formula  symmetry  experiment  functional  remark  result
Nb4GaS8  No. 216  -  r2SCAN0  -  energy of formation -1.28 eV/atom
3R-ZrCl2  R3m  ZrCl2 (phase not stated): formation enthalpy -502 kJ/mol (298.15 K)  revPBE  it relaxed far from the starting structure  energy of formation -1.60 eV/atom
Ca2N  R-3m  bulk modulus 48.9 GPa (powder, synchrotron XRD in a diamond anvil cell without pressure medium)  HSE06+D3  -  bulk modulus 41 GPa
L21 AlTiCo2  -  -  rVV10  -  volume 12.5 Å³/atom
Fe3Y  No. 166  net moment 1.22 μB/atom (at a low temperature)  vdW-DF2  -  net moment 1.42 μB/atom
Fe2GeO4  Fd-3m  -  DFT (r2SCAN)  -  energy of formation -1.52 eV/atom
NaV2O4  C2/c  volume 11.58 Å³/atom (293 K, diffraction)  vdW-DF-cx  -  volume 11.2 Å³/atom
L12 PtFe3  No. 221  saturation moment per atom 2.2 μB (Cu3Au (L1_2) type, ordered, extrapolated to 0 K, magnetization)  revTPSS  -  net moment 2.13 μB/atom
Heusler FeCo2Ge  No. 225  saturation moment per atom 1.425 μB (full-Heusler)  BLYP  -  net moment 1.41 μB/atom
AlSrLiF6 (LiSAF)  -  -  RPBE  -  energy of formation -3.47 eV/atom
MnCsBr3  No. 194  a = 7.618 Å (CsNiCl3 type)  PBE0  -  lattice constant a 7.786 Å; lattice constant c 6.567 Å
RuO2  No. 136  a = 4.492, c = 3.107 Å (diffraction)  r2SCANh  -  lattice constant a 4.499 Å; lattice constant c 3.107 Å
α-AlTi3C2  -  -  vdW-DF2  -  elastic constant C33 268 GPa; elastic constant C44 106 GPa; elastic constant C66 124 GPa
Au3Y  No. 59  -  BLYP  -  volume 21.8 Å³/atom
zinc-blende MnS  -  volume 21.95 Å³/atom (diffraction)  HSE06+D3  -  volume 21.1 Å³/atom
orthorhombic SiS2  -  a = 5.564 Å (structure determination, on the paper's own axes)  AM05  it relaxed far from the starting structure  lattice constant a 9.401 Å; lattice constant b 16.843 Å; lattice constant c 5.549 Å